CdGa2O4 in I-4, No. 82 by AM05 → volume 14.5 Å³/atom
Ta3V7P6 in P-62m, No. 189 by DFT-PBE → volume 13.4 Å³/atom
Cs2Ca2Cl3Br3 in Pmm2 by DFT-r2SCAN → volume 34.4 Å³/atom
TiRuTe in F-43m, +3% biaxial strain in the (111) plane by PET-OMAD-S (machine-learned potential) → volume 19.2 Å³/atom
sinoite (Si2N2O), at 5 GPa by PET-MAD-S 1.6 (machine-learned potential) → volume 11.4 Å³/atom [experiment: Si2N2O (Cmc21) at ambient pressure: volume = 11.82 Å³/atom (diffraction)]
HfMoN2 in P-6m2, No. 187, -1.6% uniaxial strain along [1-100] by PET-OMat-S (machine-learned potential) → volume 12.6 Å³/atom
wurtzite CdSe in P63mc, No. 186 by r2SCAN+SOC → volume 28.8 Å³/atom [experiment: volume = 28.05 Å³/atom (diffraction)]
geikielite (MgTiO3) in R-3, No. 148 by PET-OMAD-S+D3(BJ) (machine-learned potential) → volume 10.0 Å³/atom [experiment: volume = 10.25 Å³/atom (diffraction)]